Mn12Ge2SnSi (space group Fm-3) by HISS → computed band gap Eg 0.0 eV
B20 PtAl (space group P213) by HSE06 hybrid DFT → computed band gap Eg 0.0 eV; vs observed: band gap 0 eV (cubic chiral B20 (FeSi type), metallic, no gap)
CdCoOS, (100) slab, about 11 Å thick (on the ordered crystal's own axes), with Ca for the outermost Cd by HSE06 hybrid DFT (remark: doubtful: the cells may differ in a second way, such as a distortion that only some of them made, so their differences needn't come from the stated change) → computed band gap Eg 1.4 eV
Hf2Mo3Si4 (space group P21/c) by HISS → computed band gap Eg 0.0 eV
Cs6KNaS4 (space group I-42m) by DD-r²SCANH → computed band gap Eg 3.7 eV
Sn5SSe4 (space group C2/m), (1 1 0) surface, 7.9 Å film by r2SCAN meta-GGA → computed band gap Eg 0.8 eV
NaMoF6 (space group Fm-3m), (0 0 1) surface, 8.4 Å film by HSE06 hybrid DFT → computed band gap Eg 2.2 eV
NbMoS2Se2 (space group C2/m), sheet, 1 layer by MS1 → computed band gap Eg 0.0 eV
Mg2La2Sb2N (space group I4/mmm), (0 0 1) surface, 8.0 Å film by HSE06 hybrid DFT → computed band gap Eg 0.0 eV
HfTi3Ga2 (space group Pmc21), (1 1 0) surface, 9.5 Å film by r2SCAN meta-GGA → computed band gap Eg 0.0 eV
Ni2Co8Pt (space group C2/m) by HSE06 hybrid DFT → computed band gap Eg 0.0 eV
AgCu7, (100) film, about 7 Å thick, with Ni for the outermost Ag by HSE06 hybrid DFT → computed band gap Eg 0.0 eV
Pd3S2 (space group R32), (10-11) surface, 17.5 Å film by r2SCAN meta-GGA → computed band gap Eg 0.0 eV
Mg13Mn (space group C2/m), (1 1 0) surface, 14.2 Å film by HSE06 hybrid DFT (remark: not the ground state) → computed band gap Eg 0.0 eV
La5NS4 (space group I4/mmm) by HSE06 hybrid DFT → computed band gap Eg 0.0 eV
Co2Si3, (0001) slab, about 9 Å thick, with Al for the outermost Si by r2SCAN meta-GGA → computed band gap Eg 0.0 eV